First-principles data

| formula | symmetry | case | theory | remark | theoretical minimum vertical band gap [eV] | experimental value |
|---|---|---|---|---|---|---|
| Sr3SiS | P3m1, no. 156 | at a pressure of 1 GPa | PBEsol | - | 0.513 | - |
| ordered Sr0.5Ca0.5SnO3 | I-42m, no. 121 | - | PBEsol | - | 2.420 | - |
| ordered Mg0.25Cd0.25Zn0.5Se | P3m1, no. 156 | - | HSE06@PBE | - | 1.967 | - |
| ordered AlP0.75As0.25 | Amm2, no. 38 | uniaxial [010] strain of +2.4% | r2SCAN | - | 1.643 | - |
| Si2GeN4 | P2_1/m, no. 11 | (100)-plane biaxial strain: +1.2% | HSE06@PBE | - | 5.176 | - |
| InGa2AlO6 | R3 | +1% biaxial strain in the (0001) plane | PW91 | - | 2.354 | - |
| cubic barium zirconium oxide | - | uniaxial [111] strain of -0.5% | HSE06@PBE | - | 5.205 | unstrained BaZrO3 (cubic perovskite, Pm-3m): smallest direct gap 4.86 eV (UV-visible transmittance) |
| ordered W0.5Mo0.5Te2 | P-6m2, no. 187 | (0001)-plane biaxial strain: +4.5% | rev-vdW-DF2 | - | 0.629 | - |
| KNaSeO4 | P-3m1, no. 164 | - | HSE06@PBE | - | 5.637 | - |
| ordered In0.5Al0.5Sb | P-4m2, no. 115 | -2.25% (001) biaxial strain, out-of-plane dimension fixed | HSE06 | - | 1.685 | - |
| KScTi2O6 | Pmm2, no. 25 | - | PBEsol | - | 3.108 | - |
| rock-salt LaAs | Fm-3m | +0.5% uniaxial strain along [111] | rSCAN | doubtful: the gap is so narrow that the bands may be crossed or inverted | 0.366 | - |
| Ba2HfO4 | I4/mmm, no. 139 | at a pressure of 12 GPa | PBEsol | - | 3.528 | - |
| monoclinic zirconium(IV) oxide | - | (001)-plane biaxial strain: -3% | PBE | - | 4.023 | unstrained ZrO2 (monoclinic, P21/c): smallest direct gap 5.3 eV (electron energy loss spectroscopy) |
| LaYO3 | P3m1 | +1.5% uniaxial strain along [0001], other dimensions held | GW (G₀W₀@PBE) | - | 6.170 | - |
| boron monophosphide | - | 2D sheet | HSE06 | - | 1.383 | - |
| ordered Zr0.8Hf0.2S2 | Immm, no. 71 | - | HSE06 | - | 0.529 | - |
| Ga3Al3As5P | P3m1, no. 156 | - | PBEsol | - | 0.890 | - |
| ordered Ga0.8Al0.2P0.4As0.6 | R3m, no. 160 | -2.25% (0001) biaxial strain, out-of-plane dimension fixed | PBE | - | 1.190 | - |
| ZnSnO2 | Imma, no. 74 | - | r2SCAN+rVV10 | - | 2.048 | - |
| Y2Zr2O7 | Fd-3m | -1.6% biaxial strain in the (001) plane | r2SCAN | - | 3.285 | - |
| cubic perovskite CaHfO3 | Pm-3m | - | PBE0 | - | 6.470 | - |
| SnGeO4 | Cmmm | - | revPBE | doubtful: the gap is so narrow that the bands may be crossed or inverted | 0.101 | - |
| tetragonal germanium(IV) oxide | - | (001)-plane biaxial strain: +0.75% | HSE06 | - | 2.653 | unstrained GeO2 (rutile, P42/mnm): band gap 4.68 eV |
| orthorhombic BaCl2 | Pnma | - | PBEsol | - | 5.149 | - |
| CaMg2Sb2 | P-3m1 | +0.5% uniaxial strain along [11-20] | HSE06@PBE | - | 1.941 | - |
| InScO3 | R32, no. 155 | +2.25% [1-100]/[0001] shear strain | PBEsol | - | 3.070 | - |
| Ga2AlN3 | P3m1, no. 156 | ordered P3m1 structure with 33% unlike-atom pairs | HSE06 | - | 3.784 | Ga2AlN3 (alloy, P63mc): band gap 4.09 eV (film, photoluminescence peak) |
| ordered In0.5Al0.5N | P3m1, no. 156 | - | HSE06@PBE | - | 1.618 | In0.5Al0.5N (alloy, wurtzite, P63mc): optical gap 2.56 eV (film, sputtered on sapphire, degenerate n-type 10^20-10^21 cm-3, Burstein-Moss shifted) |
| WO3 | P4/nmm | +1.5% uniaxial strain along [001] | PW91 | - | 0.449 | unstrained WO3 (P21/c): smallest direct gap 3.5 eV (direct optical gap, photoelectrochemical) |
| enargite-type copper(I) tetrathiophosphate | - | +2.25% [100]/[001] shear strain | PBEsol | - | 1.055 | - |
| cubic antiperovskite Ca3SiO | - | - | HSE06 | - | 0.530 | Ca3SiO (Pnma): band gap 0.87 eV (powder, diffuse reflectance) |